First-principles data

Crystal, Symmetry, System, experiment, Theory, Remark, Formation energy [eV per atom]
Ba2CPNBr2, Cm, -, -, DFT-r2SCAN, -, -1.5
TiNi5, Cmmm, -, -, r2SCAN+rVV10, -, -0.3
ordered Hf0.5Ti0.5Ir, P4/mmm, 1 + 1 superlattice, -, TPSS, -, -0.9
Hf3Zr3Ge2N, P31m, 1 + 1 superlattice, -, DFT-HSE06, -, -0.5
ordered ZrTe0.5Se0.5S, Pm, 1 + 1 superlattice, -, r2SCAN+D3(BJ), -, -1.6
LuOBr, -, two-dimensional (2D) nanosheet, -, DFT (LDA), doubtful: it includes the strain energy of another functional's geometry, -3.2
ordered NiZr0.5Ti0.5, Pm, 1 + 1 superlattice, -, optB88-vdW, doubtful: it includes the strain energy of another functional's geometry, -0.4
AgAlGaS3Br, Cm, 1 + 1 superlattice, -, DFT-PBEsol, -, -0.8
PdPtSi, P4/nmm, -, -, DFT-HSE06, -, -0.8
Ba2MgCu3Sb2P2, Pmm2, 1 + 1 superlattice, -, DFT-PBEsol, -, -0.6
HfZrSiGeSe8, I-4, 1 + 1 superlattice, -, DFT-PBEsol, -, -0.7
Co2NiCuIn4, Pmm2, -, -, SevenNet-0 (machine-learned potential), -, 0.1
Zr2Al3, Fdd2, -, "formation enthalpy -298 kJ/mol (orthorhombic Al3Zr2 type (oF40), 298 K, solution calorimetry in liquid Al)", DFT-r2SCAN, -, -0.6
OsAl2, Pnma, -, -, revTPSS, doubtful: it includes the strain energy of another functional's geometry, -0.4
HfZrCuAgSn4, Pm, 2 + 2 superlattice, -, PET-OMat-S (machine-learned potential), -, -0.2
ZrWSe4, Cm, -, -, rVV10, -, -0.7
Co2HfSiGe, P4/mmm, 2 + 2 superlattice, -, DFT-PBEsol, -, -0.7
Ag2AlGaO4, P-3m1, 3 + 3 superlattice, -, r2SCAN+D3(BJ), -, -1.8
Ni2In3, P-3m1, -, "formation enthalpy -103.6 kJ/mol (298.15 K, experimental value quoted from Schmid)", DFT-r2SCAN, -, -0.2
GeSnC, I41md, -, -, DFT-HSE06, doubtful: it relaxed to a cell whose proportions differ from the given one's by over 8%, 0.9
BaSrPb2Br2, R-3m, 2 + 2 superlattice, -, DFT-HSE06, doubtful: it includes the strain energy of another functional's geometry, -1.4
HfLi2AgAuHg, Pc, 2 + 2 superlattice, -, DFT-HSE06, -, -0.2
CsKTlGaPb2, Pmm2, 1 + 1 superlattice, -, AM05, doubtful: it includes the strain energy of another functional's geometry, -0.2
Hf2V2FeRuNi2, Pmm2, 2 + 2 superlattice, -, DFT-r2SCAN, -, -0.2
TiNbPd4Al2, P-6m2, 1 + 1 superlattice, -, DFT (LDA), doubtful: it includes the strain energy of another functional's geometry, -0.6
K6OSeS, P3m1, 1 + 1 superlattice, -, DFT-HSE06, doubtful: it includes the strain energy of another functional's geometry, -1.1
Pd3Pt3Cu4, P2/c, 2 + 2 superlattice, -, DFT-PBEsol, -, 0.0
Cd2MgSe2Te, Imm2, -, -, PBEsol+D3, -, -0.6
FePtMn2Co2Ni2, Amm2, 1 + 1 superlattice, -, DFT-PBEsol, -, 0.0
Ta2SnMoS6Se2, Pm, 1 + 1 superlattice, -, rev-vdW-DF2, -, -0.8
KGdSeS, P2/m, -, -, DFT-PBEsol, -, -1.8
SrMg3Ag2, P6/mmm, -, -, LAK, doubtful: it includes the strain energy of another functional's geometry, -0.1